Calculated properties

NiCu7In4 [P-3m1], at 12 GPa; r²SCAN; lattice constant a 4.208 Å; lattice constant c 10.54 Å; density 9.896 g/cm³; mean distance to the nearest neighbour 2.560 Å; shortest distance from Cu to its first shell of neighbours 2.531 Å; longest distance from Cu to its first shell of neighbours 3.005 Å
rhombohedral C5Ta4Zr [No. 166], +1.5% isotropic strain within the (0001) plane; GGA-PBEsol; lattice constant a 3.215 Å; lattice constant c 38.41 Å; density 12.68 g/cm³; mean distance to the nearest neighbour 2.244 Å; shortest distance from C to its first shell of neighbours 2.232 Å; longest distance from C to its first shell of neighbours 2.315 Å
monoclinic LiNbO3 [No. 12]; GGA-PBEsol; lattice constant a 5.026 Å; lattice constant b 9.624 Å; lattice constant c 5.046 Å; density 4.110 g/cm³; mean distance to the nearest neighbour 1.968 Å; β of the conventional cell 101.8 °; vs measured: LiNbO3 (point group 3m, R3c): density 4.7 g/cm³ (single crystal)
hexagonal Co3Dy4Mn5 [No. 194]; GGA-PBE; lattice constant a 5.077 Å; lattice constant c 16.91 Å
hexagonal CCr3P3V2 [No. 193]; GGA-PBE; lattice constant a 6.775 Å; lattice constant c 5.039 Å
tetragonal BiSr2 [No. 139]; GGA-PBEsol; lattice constant a 5.039 Å; lattice constant c 17.90 Å; density 5.614 g/cm³; mean distance to the nearest neighbour 3.402 Å; vs measured: a = 5.01, c = 17.68 Å (diffraction), density 5.75 g/cm³ (La2Sb type, X-ray diffraction)
orthorhombic Co2Si3Y3 [No. 63]; GGA-PBE; lattice constant a 4.086 Å; lattice constant b 10.46 Å; lattice constant c 13.61 Å
hexagonal NbReTe4 [No. 187], at 4 gigapascals; rev-vdW-DF2; lattice constant a 3.569 Å; lattice constant c 13.01 Å; density 9.138 g/cm³; mean distance to the nearest neighbour 2.731 Å; mean distance from the Re site to its 6 nearest neighbours 2.693 Å
orthorhombic Hg2Te3Zn [No. 44]; GGA-PBE; lattice constant a 4.589 Å; lattice constant b 13.76 Å; lattice constant c 6.505 Å; density 6.866 g/cm³; mean distance to the nearest neighbour 2.748 Å; shortest distance from Te to its first shell of neighbours 2.677 Å
cubic ordered MgTe0.25Se0.75 [No. 215]; GGA-PBEsol; lattice constant a 6.061 Å; density 3.443 g/cm³; mean distance to the nearest neighbour 2.608 Å
CrF3 [R-3c]; GGA-PBEsol; lattice constant a 4.934 Å; lattice constant c 13.20 Å; density 3.901 g/cm³; mean distance to the nearest neighbour 1.906 Å; shortest distance from F to its first shell of neighbours 1.906 Å; longest distance from F to its first shell of neighbours 1.906 Å; vs measured: a = 4.98, c = 13.22 Å (trigonal), density 3.8 g/cm³ (rhombohedral)
β-N4Si3; GGA-PBE; lattice constant a 7.664 Å; lattice constant c 2.926 Å; density 3.130 g/cm³; mean distance to the nearest neighbour 1.745 Å; shortest distance from N to its first shell of neighbours 1.743 Å; longest distance from N to its first shell of neighbours 1.749 Å; vs measured: a = 7.595, c = 2.902 Å (β, X-ray diffraction), density 3200 kg/m³ (β)
Ni3Ga2Sb2 [C2/m], +1.5% uniaxial strain along [100]; GGA-PBE; lattice constant a 12.46 Å; lattice constant b 3.805 Å; lattice constant c 5.683 Å; density 7.621 g/cm³; mean distance to the nearest neighbour 2.449 Å; shortest distance from Ga to its first shell of neighbours 2.411 Å
Sr2ZrRuO6 [C2/m], -2.4% uniaxial strain along [001]; GGA-PBE; lattice constant a 9.856 Å; lattice constant b 5.786 Å; lattice constant c 5.621 Å; density 5.838 g/cm³; mean distance to the nearest neighbour 2.112 Å; shortest distance from O to its first shell of neighbours 1.988 Å
monoclinic O3RbTa [No. 12], uniaxial [010] strain of +1.2%; GGA-PBEsol; lattice constant a 9.570 Å; lattice constant b 8.617 Å; lattice constant c 8.094 Å; density 6.283 g/cm³; mean distance to the nearest neighbour 2.089 Å; shortest distance from O to its first shell of neighbours 1.823 Å; vs measured: O3RbTa (C2/m): a = 9.589, b = 8.505, c = 8.135 Å (X-ray diffraction, on the paper's own axes)
perovskite MoNaO3; LDA; lattice constant a 3.836 Å; density 4.912 g/cm³; mean distance to the nearest neighbour 2.077 Å
orthorhombic Ge3Ni2Pt4 [No. 38]; GGA-PBE; lattice constant a 3.564 Å; lattice constant b 11.17 Å; lattice constant c 6.609 Å; density 14.08 g/cm³; mean distance to the nearest neighbour 2.452 Å
orthorhombic ordered Mo0.75W0.25S2 [No. 44], +1% isotropic strain within the (010) plane; r2SCAN+D3(BJ); lattice constant a 3.201 Å; lattice constant b 24.58 Å; lattice constant c 5.545 Å; density 5.542 g/cm³; mean distance to the nearest neighbour 2.407 Å; shortest distance from S to its first shell of neighbours 2.403 Å
tetragonal CdO2Sn [No. 99]; PBE+D3(BJ); lattice constant a 3.967 Å; lattice constant c 4.326 Å; density 6.419 g/cm³; mean distance to the nearest neighbour 2.220 Å
monoclinic ordered MoS0.5SeTe0.5 [No. 11], -1.2% isotropic strain within the (001) plane; r2SCAN+D3(BJ); lattice constant a 5.669 Å; lattice constant b 3.286 Å; lattice constant c 13.67 Å; density 6.654 g/cm³; mean distance to the nearest neighbour 2.485 Å; shortest distance from Te to its first shell of neighbours 2.707 Å
cubic Eu4PdSn [No. 216]; PBE+U; lattice constant a 14.79 Å
HfTi4N5 [R-3m], -2% biaxial strain in the (0001) plane; GGA-PBEsol; lattice constant a 2.965 Å; lattice constant c 37.43 Å; density 7.692 g/cm³; mean distance to the nearest neighbour 2.109 Å; shortest distance from Ti to its first shell of neighbours 2.097 Å; longest distance from Ti to its first shell of neighbours 2.105 Å
demicheleite-(Br) (BiBrS), +1.5% isotropic strain within the (100) plane; PBE+D3(BJ); lattice constant a 8.053 Å; lattice constant b 4.115 Å; lattice constant c 9.874 Å; density 6.515 g/cm³; mean distance to the nearest neighbour 2.768 Å; shortest distance from Bi to its first shell of neighbours 2.625 Å; vs measured: BiBrS (Pnma): a = 8.155, b = 4.064, c = 9.86 Å (powder X-ray diffraction, on the paper's own axes); unstrained BiBrS (Pnma): density 6.83 g/cm³ (298 K, X-ray)
monoclinic ordered Sc0.5In0.25Al0.25N [No. 12]; GGA-PBE; lattice constant a 10.35 Å; lattice constant b 3.180 Å; lattice constant c 5.527 Å; density 5.344 g/cm³; mean distance to the nearest neighbour 2.176 Å; β of the conventional cell 100.6 °
monoclinic MoNbSi6Ta [No. 3], uniaxial [001] strain of +2%; GGA-PBEsol; lattice constant a 4.711 Å; lattice constant b 6.505 Å; lattice constant c 4.828 Å; density 6.993 g/cm³; mean distance to the nearest neighbour 2.547 Å; shortest distance from Si to its first shell of neighbours 2.529 Å
LuSnPBr [R3m], +0.75% uniaxial strain along [0001]; rVV10; lattice constant a 3.871 Å; lattice constant c 26.08 Å; density 5.955 g/cm³; mean distance to the nearest neighbour 2.810 Å; shortest distance from Br to its first shell of neighbours 2.923 Å; longest distance from Br to its first shell of neighbours 2.923 Å
tetragonal CoMnNi3Pd3 [No. 115], uniaxial [001] strain of +2%; GGA-PBEsol; lattice constant a 3.639 Å; lattice constant c 7.547 Å; density 10.12 g/cm³; mean distance to the nearest neighbour 2.538 Å; shortest distance from Co to its first shell of neighbours 2.517 Å; longest distance from Co to its first shell of neighbours 2.573 Å
half-Heusler CoSbTi [No. 216], -2% isotropic strain within the (111) plane; GGA-PBEsol; lattice constant a 5.776 Å; density 7.886 g/cm³; mean distance to the nearest neighbour 2.480 Å; shortest distance from Ti to its first shell of neighbours 2.473 Å; longest distance from Ti to its first shell of neighbours 2.583 Å; strain normal to the (111) plane 1.816 %; vs measured: unstrained CoSbTi (C1b half-Heusler, F-43m): a = 5.883 Å (X-ray powder diffraction)
Rb2Se3 [Cmc21], -2.25% uniaxial strain along [010]; GGA-PBEsol; lattice constant a 7.652 Å; lattice constant b 10.74 Å; lattice constant c 7.772 Å; density 4.242 g/cm³; mean distance to the nearest neighbour 2.798 Å; shortest distance from Rb to its first shell of neighbours 3.338 Å; vs measured: Rb2Se3 (Cmc21): a = 7.856, b = 10.858, c = 7.977 Å (crystal structure determination, on the paper's own axes)
monoclinic ordered In0.125Al0.875N [No. 8]; GGA-PBEsol; lattice constant a 21.10 Å; lattice constant b 3.158 Å; lattice constant c 5.487 Å; density 3.910 g/cm³; mean distance to the nearest neighbour 1.900 Å; β of the conventional cell 105.0 °
BrINi, sheet; GGA-PBEsol; lattice constant a 3.750 Å; mean distance to the nearest neighbour 2.578 Å; height between the outermost atoms 2.857 Å; shortest distance from I to its first shell of neighbours 2.644 Å; longest distance from I to its first shell of neighbours 2.644 Å
Ti2Si3C5 [R3m], +0.8% uniaxial strain along [1-100]; r²SCAN; lattice constant a 3.188 Å; lattice constant c 39.33 Å; density 3.473 g/cm³; mean distance to the nearest neighbour 1.925 Å; shortest distance from C to its first shell of neighbours 1.860 Å; longest distance from C to its first shell of neighbours 2.092 Å